Calculated properties

With revTPSS, we obtain for InSb (under uniaxial strain of +2% in the [001] direction) a volume of 35.3 Å³/atom. When unstrained InSb (F-43m) is measured, the volume is 34.12 Å³/atom (diffraction).
Calculations on K3VF7 in P4/mbm with PBE+U yield a largest spin moment on one atom of 0.980 μB.
Calculations on SnGeSi3 in R3m (+2% biaxial strain in the (0001) plane) with SCAN yield a density of states within about 0.2 eV of the Fermi level of 0.028 states/eV per atom.
Calculations on SnMgP2 in Ima2 with PET-OMat-S (machine-learned potential) yield an energy of formation of -0.01 eV/atom.
Calculations on RuCoGeSi in Pm with WC yield a density of states within about 0.2 eV of the Fermi level of 0.607 states/eV per atom, a spin polarisation near the Fermi level of -23.28 % and a largest spin moment on one atom of 0.569 μB.
With GGA-PBE, we obtain for rocksalt InAs in Fm-3m a density of 6.626 g/cm³, a mean distance to the nearest neighbour of 2.875 Å, a lattice constant a of 5.751 Å and a shortest distance from In to another atom of 2.875 Å. In the lab, InAs (F-43m) shows a density of 5.67 g/cm³.
With DFT-LDA, we obtain for Ti3CN2 in P2_1/m a volume of 9.3 Å³/atom.
With SCAN, we obtain for AlGaNAs in Pmm2 (under uniaxial strain of -2% in the [001] direction) a computed band gap of 0.00 eV.
Calculations on tetragonal TiBaO3 (under uniaxial strain of +0.5% in the [001] direction) with GGA-PBEsol yield a computed smallest direct gap of 2.228 eV. In the lab, unstrained TiBaO3 (tetragonal, P4mm) shows a smallest direct gap of 3.05 eV (single crystal, 298 K, from k^2 extrapolation, optical absorption edge).
With PBE+U, we obtain for Ag2Ni2Gd3Tb5 in F-43m a lattice constant a of 13.45 Å.
Calculations on GdNaO2 in I4_1/amd (under biaxial strain of +3% in the (001) plane, other dimensions fixed) with PET-OMat-S (machine-learned potential) yield a lowest optical phonon at the zone centre (negative if imaginary) of 84.60 cm⁻¹.
Calculations on Co2MoB4 in Immm (under uniaxial strain of -2% in the [001] direction) with GGA-PBE yield a computed band gap of 0.00 eV.